{"formula": "ordered InSb0.75As0.25", "sg": "P-43m", "xc": "DFT (PBE)", "mean atomic volume [Å³/atom]": 35}
{"formula": "NbZrN2", "sg": "P-6m2", "xc": "DFT (PBE)", "mean atomic volume [Å³/atom]": 11}
{"formula": "Cu3Au-type PtCu3", "case": "+2.4% uniaxial strain along [001]", "xc": "r2SCAN meta-GGA", "mean atomic volume [Å³/atom]": 13}
{"formula": "Pt", "sg": "Fm-3m", "case": "+1.5% uniaxial strain along [110]", "expt.": "unstrained Pt (Fm-3m): volume = 15.09 Å³/atom (diffraction)", "xc": "GFN1-xTB (tight binding)", "mean atomic volume [Å³/atom]": 17}
{"formula": "CsCl-type LiAg", "case": "-1% biaxial strain in the (110) plane", "expt.": "unstrained LiAg (Pm-3m): volume = 15.90 Å³/atom (diffraction)", "xc": "PET-OMat-S (machine-learned potential)", "mean atomic volume [Å³/atom]": 16}
{"formula": "zinc-blende ZnS", "sg": "F-43m", "case": "+1.5% uniaxial strain along [111]", "expt.": "unstrained ZnS (F-43m): volume = 20.51 Å³/atom (diffraction)", "xc": "DFT (PBEsol)", "mean atomic volume [Å³/atom]": 19}
{"formula": "CdGeN2", "sg": "R-3m", "xc": "DFT (PBEsol)", "mean atomic volume [Å³/atom]": 11}
{"formula": "2H-SiC", "sg": "P63mc", "expt.": "volume = 10.34 Å³/atom (diffraction)", "xc": "EDIP (force field)", "mean atomic volume [Å³/atom]": 10}
{"formula": "TaW3", "sg": "Fm-3m", "xc": "DFT (PBEsol)", "mean atomic volume [Å³/atom]": 16}
{"formula": "Pd2Cd3", "sg": "P-3m1", "xc": "DFT (PBEsol)", "mean atomic volume [Å³/atom]": 19}
{"formula": "antifluorite Mg2Si", "case": "-1.2% uniaxial strain along [111]", "expt.": "unstrained Mg2Si (Fm-3m): volume = 21.22 Å³/atom (diffraction)", "xc": "DFT (PBE)", "mean atomic volume [Å³/atom]": 21}
{"formula": "CaScGeH", "sg": "P-6m2", "xc": "DFT (PBEsol)", "mean atomic volume [Å³/atom]": 19}
{"formula": "Al3BAs4", "sg": "P-43m", "xc": "revTPSS", "mean atomic volume [Å³/atom]": 20}
{"formula": "hexagonal La2O3", "sg": "P-3m1", "case": "at 7.5 GPa", "expt.": "La2O3 (Ia-3) at ambient pressure: volume = 18.62 Å³/atom (diffraction)", "xc": "PET-MAD-S 1.6 (machine-learned potential)", "mean atomic volume [Å³/atom]": 15}
{"formula": "ordered HgSe0.5S0.5", "sg": "P-4m2", "xc": "PET-OMAD-S (machine-learned potential)", "mean atomic volume [Å³/atom]": 27}
{"formula": "cubic TaC", "case": "+0.5% biaxial strain in the (001) plane", "expt.": "unstrained TaC (Fm-3m): volume = 11.04 Å³/atom (diffraction)", "xc": "SevenNet-l3i5 (machine-learned potential)", "mean atomic volume [Å³/atom]": 11}